First-principles data

## LiPt2O3(OH)3 in Cm
r2SCAN+D4 results
formation energy: -1.0 eV per atom

## hexagonal Ag2O
PBE results
formation energy: 0.0 eV per atom
experimental value: Ag2O (Pn-3m): formation enthalpy -31 kJ/mol (298 K, Kubaschewski thermochemical tables)

## thallium yttrium sulfide (TlYS2) in No. 194
HSE06 results
formation energy: -1.7 eV per atom

## potassium gold aluminum arsenide (K2AuAlAs2) in No. 72
r2SCAN results
formation energy: -0.5 eV per atom